## lead zirconate titanate 50/50 [R3m]
GGA-PBEsol results
theoretical VBM–CBM gap: 2.58 eV

## rhombohedral bismuth iron oxide, under 10 GPa pressure
GGA-PBE results
maximum site-projected spin moment: 3.599 Bohr magnetons
experimental value: BiFeO3 (rhombohedrally distorted perovskite, R3c) at ambient pressure: ordered moment = 4.11 μB (single crystal, for Fe)

## NiRuSi2 [Pmc2_1]
PET-OMat-S (machine-learned potential) results
cell volume per atom: 12.9 Å³ per atom

## Nb3Ta2P5 [Amm2]
GGA-PBE results
cell volume per atom: 16.0 Å³ per atom

## TaNbN2 [Cm]
GGA-PBEsol results
N-site bond length averaged over the 6 nearest neighbours: 2.219 Å

## Sn2Mn3V3 [Pm], -2% [010] uniaxial strain
GGA-PBEsol results
near-Fermi-level density of states (DOS, window half-width ≈ 0.2 eV): 0.793 states/eV per atom
spin polarisation of the electronic states near the Fermi level: 4.80 %
maximum site-projected spin moment: 1.609 Bohr magnetons
strain energy: 3.334 meV/atom
σ (uniaxial, tension positive): -3.849 GPa

## CoNiGe2 [P21], on the lattice of CoPdGe2
GGA-PBEsol results
near-Fermi-level density of states (DOS, window half-width ≈ 0.2 eV): 0.549 states/eV per atom

## Ta2CrC3 [C2/m]
GGA-PBEsol results
density: 12.15 g/cm^3
average nearest-neighbour interatomic distance: 2.122 Å
a-axis lattice constant: 13.30 Å
unit-cell edge length b: 3.108 Å
lattice constant c: 6.074 Å
β angle of the conventional unit cell: 101.7 deg

## HfZrSe4 [P-3m1]
PET-OMAD-S+D3(BJ) (machine-learned potential) results
cell volume per atom: 22.5 Å³ per atom

## AlGa2Sb3 [P3m1], P3m1-ordered, unlike-pair fraction 17%
LAK results
remark: doubtful: it includes the strain energy of another functional's geometry
E_f: -0.26 eV per atom

## TiPt4Si3 [Pm], biaxially strained by -1.6% in the (010) plane
MACE-MPA-0 (machine-learned potential) results
cell volume per atom: 15.7 Å³ per atom

## SiWO5 [I4mm]
GGA-PBEsol results
cell volume per atom: 14.7 Å³ per atom

## TaLaMg2O6 [C2/m]
GGA-PBE results
Mg-site bond length averaged over the 5 nearest neighbours: 2.051 Å

## carbon [R-3m]
DFT-LDA results
minimum optical phonon frequency ω_min at the Γ point (imaginary modes negative): 16.40 1/cm

## Nb5C2N3 [R-3m], +1.2% biaxial strain in the (0001) plane
GGA-PBEsol results
cell volume per atom: 10.9 Å³ per atom

## Ga3Ir2La2Sb3 [Cm], +2% (001) biaxial strain, out-of-plane dimension fixed
GGA-PBE results
near-Fermi-level density of states (DOS, window half-width ≈ 0.2 eV): 0.362 states/eV per atom
strain energy: 9.947 meV/atom
average of the two in-plane principal stresses (tension taken as positive): 3.442 GPa

## GeSiCSn [R3m]
r2SCAN+rVV10 results
near-Fermi-level density of states (DOS, window half-width ≈ 0.2 eV): 0.177 states/eV per atom

## ScSi2TaO8 [I-4m2]
rSCAN results
electron band mass: 1.83 mₑ

## InLiCs2Cl6 [P4/mmm], biaxially strained by +0.8% in the (001) plane
GGA-PBEsol results
a-axis lattice constant: 5.182 Å
lattice constant c: 10.48 Å
density: 3.543 g/cm^3
average nearest-neighbour interatomic distance: 2.700 Å
distance from indium to the closest atom in its first coordination shell: 2.398 Å
distance from In to its farthest first-shell neighbor: 2.591 Å

## Hf2BiKO6 [Pmm2], under 10 GPa pressure
HSE06@PBE results
theoretical VBM–CBM gap: 5.13 eV

## Hf2ZrBa3O9 [Cmmm]
MACE-MPA-0 (machine-learned potential) results
remark: without LO-TO splitting
highest-frequency Γ mode without LO–TO splitting: 741 1/cm

## Sc2YN3 [Immm], +1% [100] uniaxial strain, lateral dimensions fixed
r2SCAN meta-GGA results
strain energy: 1.369 meV/atom
σ (uniaxial, tension positive): 3.856 GPa

## HfAgGa2 [P4/mmm], +3% biaxial strain in the (001) plane
r2SCAN meta-GGA results
cell volume per atom: 17.6 Å³ per atom

## cubic perovskite barium metatitanate, -2.4% (001) biaxial strain, out-of-plane dimension fixed
PET-MAD-S 1.6 (machine-learned potential) results
strain energy: 19.98 meV/atom
average of the two in-plane principal stresses (tension taken as positive): -11.15 GPa

## LiScTe2 [R3m]
GGA-PBE results
remark: doubtful: it includes the strain energy of another functional's geometry
E_f: -0.95 eV per atom

## Sc4AlN5 [R-3m], biaxially strained by +2% in the (0001) plane
HSE06 hybrid DFT results
theoretical min. direct gap: 2.521 eV

## NiAs-type NiBi [P63/mmc]
GGA-PBE results
near-Fermi-level density of states (DOS, window half-width ≈ 0.2 eV): 0.655 states/eV per atom
⟨v_F⟩: 5.867 10⁵ m/s

## LaPt2B [P6222], +3% biaxial strain in the (0001) plane
PET-OMAD-S (machine-learned potential) results
strain energy: 15.01 meV/atom
average of the two in-plane principal stresses (tension taken as positive): 4.404 GPa

## RuTa3C2 [P6_3/mmc]
MACE-MPA-0 (machine-learned potential) results
single-crystal elastic constant C44: 121.0 GPa
ν (Hill average): 0.289
v_L (polycrystal): 5.423 km s⁻¹
v_t (polycrystal): 2.955 km s⁻¹
θ_D from elastic constants: 417.7 K

## ZnNiMg [Imma], -2.25% [100] uniaxial strain, lateral dimensions fixed
GGA-PBEsol results
average nearest-neighbour interatomic distance: 2.542 Å
distance from zinc to the closest atom in its first coordination shell: 2.401 Å
distance from Zn to its farthest first-shell neighbor: 2.431 Å

## Ga5AlPAs5 [P3m1], +1.5% uniaxial strain along [1-100], other dimensions held
GGA-PBE results
average nearest-neighbour interatomic distance: 2.468 Å
distance from arsenic to the closest atom in its first coordination shell: 2.478 Å
distance from As to its farthest first-shell neighbor: 2.506 Å

## VNbN2 [Pmma], biaxially strained by +0.5% in the (010) plane
rev-vdW-DF2 results
near-Fermi-level density of states (DOS, window half-width ≈ 0.2 eV): 0.308 states/eV per atom